Calculated properties

Crystal; Symmetry; System; Theory; Volume [Å^3/atom]; measured
scandium rhodium silicide (Sc4Rh7Si6); Im-3m, cubic; -; r2SCAN; 15; -
ScBeCH; P-6m2; -; r2SCAN+rVV10; 8; -
hafnium platinum nitride (Hf3PtN); Pm-3m, cubic; -; PBE; 17; -
ordered Cs0.5Na0.5Cl; R-3m, rhombohedral; -; r2SCAN+rVV10; 30; -
titanium copper arsenide (Ti3Cu2As4); R-3m, rhombohedral; -; r2SCAN; 17; -
Mn-Pd compound Mn7Pd9; I4/mmm, tetragonal; -; r2SCAN; 15; -
hexagonal LaBr3; -; -; r2SCAN; 32; volume 30.98 Å³/atom (diffraction)
Mo1 O5 P1; P4/n, tetragonal; -; r2SCAN+U+rVV10; 11; Mo1 O5 P1 (Cc): volume 12.23 Å³/atom (300 K, diffraction)
lanthanum niobium rhenium nitride (La2NbReN6); Pc, monoclinic; -; r2SCAN+rVV10; 13; -
rubidium lead vanadium oxide (RbPbVO4); P6_3, hexagonal; -; r2SCAN; 19; -
Cs3AuSn2O3; P-3m1; -; vdW-DF3-opt2; 29; -
ferruccite (NaBF4); Cmcm; -; r2SCAN; 12; volume 12.11 Å³/atom (diffraction)
NbI4Br; I4; -; r2SCAN+rVV10; 39; -
cobalt ruthenium fluoride (CoRuF6); R-3, rhombohedral; -; r2SCAN+U; 12; -
B7 F3 O9; P1, triclinic; no spin; r2SCAN+rVV10; 12; -
Y-Pt-Ga compound YPt2Ga3; Cmmm, orthorhombic; -; r2SCAN; 17; -